According to HSE06@PBE, ordered Hg₀.₅Zn₀.₅S (P6₃mc, #186) (at p = 3 GPa) has a calculated smallest direct gap of 1.457 eV.
According to r²SCAN+D3(BJ)-ATM, LaScAl₂O₆ (P4/mmm, #123) (in the unit cell of LaYAl₂O₆) (remark: doubtful) has a hole mass (harmonic mean over directions) of 0.870 m_e.
At the SevenNet-0 (machine-learned potential) level, ScTaO₄ (P2₁, #4) shows a volume of 11.2 Å³/atom.
At the LDA level, ordered In₀.₈Ga₀.₂P₀.₈As₀.₂ (Imm2, #44) shows a longitudinal speed of sound in a polycrystal of 4.879 km/s, a transverse speed of sound in a polycrystal of 2.666 km/s and an elastic Debye temperature of 305.5 K.
At the PBEsol level, ordered ZnS₀.₈Se₀.₂ (R3m, #160) (at p = 3 GPa) shows a volume of 19.1 Å³/atom.
At the r2SCAN level, Ga3PAsSb (Imm2) (remark: doubtful: it includes the strain energy of another functional's geometry) shows a formation energy of -0.35 eV/atom.
At the PBE level, CeFeIrP₂ (I-4m2, #119) shows a formation energy of -0.94 eV/atom.
In the lab, RhAl (B2, Pm-3m) at ambient pressure shows a = 2.981 Å. In the lab, RhAl (Pm-3m) at ambient pressure shows a density of 8.1 g/cm³ (X-ray). At the PBEsol level, CsCl-type RhAl (at p = 5 GPa) shows a lattice constant a of 2.950 Å, a density of 8.399 g/cm³, a mean distance to the nearest neighbour of 2.555 Å, a shortest distance from Rh to its first shell of neighbours of 2.555 Å, a longest distance from Rh to its first shell of neighbours of 2.555 Å and a change in volume of -2.209 %.
As measured, unstrained MgTe (P63mc) has a volume of 33.00 Å³/atom (diffraction). At the PET-OMAD-S+D3(BJ) (machine-learned potential) level, MgTe (Fm-3m) (-2% uniaxial strain along [111]) shows a volume of 24.3 Å³/atom.
According to PBE+D3(BJ), GaTaS₂Se₂ (P2/m, #10) has a volume of 21.4 Å³/atom.
At the r2SCAN level, Au2PbP2 (Cmcm) shows a density of states within about 0.2 eV of the Fermi level of 0.310 states/eV per atom.
Experimentally, SnO2 (P42/mnm) has a band gap of 3.5 eV (approximate). According to PBEsol, SnO2 (P6222) has a calculated band gap of 1.91 eV.
According to r²SCAN+rVV10, ThB12 (Fm-3m) (at 10 GPa) has a density of states within about 0.4 eV of the Fermi level of 0.118 states/eV per atom.
At the PBEsol level, AuCu₃Sn₄ (C2/m, #12) shows a formation energy of -0.03 eV/atom.
According to rev-vdW-DF2, WReS2Te2 (P-6m2) has a volume of 21.6 Å³/atom.
At the r2SCAN level, SnPbSe₂ (R-3m, #166) shows a volume of 28.4 Å³/atom.
According to PBE, HoCr₂BP (Cmcm, #63) has a formation energy of -0.51 eV/atom.
At the GLLB-SC level, LiBiSeTe (Pmn2₁, #31) (+1% [001] uniaxial strain) shows a hole mass (harmonic mean over directions) of 0.667 m_e.
At the PBEsol level, ZnGeSi₂N₄ (I-4, #82) shows a volume of 11.2 Å³/atom.
Experiment gives CuGaS2 (I-42d) a volume of 18.75 Å³/atom (diffraction). At the r2SCAN level, CuGaS₂ (P4/mmm, #123) shows a volume of 15.7 Å³/atom.
At the MACE-MPA-0 (machine-learned potential) level, ordered Ge₀.₇Si₀.₃ (R3m, #160) (at p = 1 GPa) shows a volume of 22.1 Å³/atom.
According to PBEsol, PbHgSTe (P4/mmm, #123) (remark: without LO-TO splitting) has a highest zone-center phonon frequency of 121 cm-1.
According to revPBE+D3(BJ), AlB2As3 (P-6m2) has a density of states within about 0.4 eV of the Fermi level of 0.261 states/eV per atom.
Experiment gives unstrained ZrSiO4 (I41/amd) a volume of 10.90 Å³/atom (diffraction). According to PET-OMat-S (machine-learned potential), ZrSiO₄ (I4₁/amd, #141) (+0.75% [001] uniaxial strain) has a volume of 11.2 Å³/atom.